Simulation summary

With DFT-HSE06, we obtain for the erbium scandium indium oxide Er2ScInO (No. 123) a magnetization M of 1.29 μB/atom.

Calculations on NbVCo10 intermetallic (No. 12) with r²SCAN+rVV10 (remark: doubtful) yield a magnetization M of 1.07 μB/atom.

Calculations on La2Co2GeSi (No. 99) with N12 yield a magnetization M of 0.11 μB/atom.

Calculations on Zr2Ti2CoIrSi4 (No. 21) with BLYP yield a magnetization M of 0.12 μB/atom.

Calculations on TiAg3 intermetallic (No. 194) (+2% biaxial strain in the (0001) plane) with DFT-HSE06 yield a magnetization M of 0.52 μB/atom.

With PBEsol+SOC, we obtain for Sm3CoSn (Pm-3m) (remark: doubtful) a magnetization M of 3.35 μB/atom.

With PBEsol+SOC, we obtain for Fe2Pt intermetallic (No. 65) a magnetization M of 1.87 μB/atom.

Calculations on the silver manganese gallium telluride AgMn2GaTe4 (No. 121) (on the lattice of AgMn2InTe4) with HISS yield a magnetization M of 0.00 μB/atom.

With WC, we obtain for PtNi5 intermetallic (No. 123) (on the lattice of CoNi5) a magnetization M of 0.55 μB/atom.

With r²SCAN+rVV10, we obtain for Co2NiAl (P4/mmm) a magnetization M of 0.78 μB/atom.

With N12, we obtain for Zr2Cu3Si (R-3m) (on the lattice of Zr2Rh3Si) (remark: doubtful: a missing or small moment may come from starting with too little spin, or none) a magnetization M of 0.00 μB/atom.

Calculations on rhombohedral lanthanum ferrite with sX-LDA yield a magnetization M of 1.00 μB/atom. Measurements on LaFeO3 (orthorhombic perovskite, Pnma) find a saturation moment per atom of 0.0088 μB (single crystal, in a saturating field, weak ferromagnetic moment of canted antiferromagnet).

With DFT-PBEsol, we obtain for the thallium manganese tin selenide Tl2MnSnSe4 (No. 121) (on the lattice of Tl2MnSnTe4) a magnetization M of 0.00 μB/atom.

Calculations on Co3Ir intermetallic (No. 187) with DFT-HSE06 (remark: doubtful: the cells may be in different spin or electronic states, so their differences needn't come from the stated change) yield a magnetization M of 1.69 μB/atom.

Calculations on Ag2CoAl3 intermetallic (No. 123) with HISS yield a magnetization M of 0.17 μB/atom.

Calculations on the iron chromium tin oxide FeCr2SnO6 (No. 146) with DFT-r2SCAN yield a magnetization M of 0.20 μB/atom.

With rev-vdW-DF2, we obtain for α-oxygen (at 6 GPa) a magnetization M of 1.00 μB/atom.

With DFT-PBEsol, we obtain for the manganese carbide Mn2C (No. 140) (on the lattice of Mn2B) a magnetization M of 0.35 μB/atom.

Calculations on Ni3In intermetallic (No. 221) with r²SCAN-L yield a magnetization M of 0.20 μB/atom.

With DFT-HSE06, we obtain for KOsF6 (R-3) a magnetization M of 0.38 μB/atom.

Calculations on Cu3Au-type MnPt3 with WC yield a magnetization M of 1.06 μB/atom. In the lab, it shows a saturation moment per atom of 1.01 μB.

With WC, we obtain for the iron tungsten fluoride FeWF6 (No. 225) (remark: doubtful: the run may have ended in a false, metastable or unconverged electronic or spin state) a magnetization M of 0.72 μB/atom.

Calculations on Ti3Ir2CoAl3 intermetallic (No. 189) with PBEsol+SOC yield a magnetization M of 0.04 μB/atom.

Calculations on Mg2Mn2Ti intermetallic (No. 139) with r²SCAN+SOC (remark: doubtful) yield a magnetization M of 1.11 μB/atom.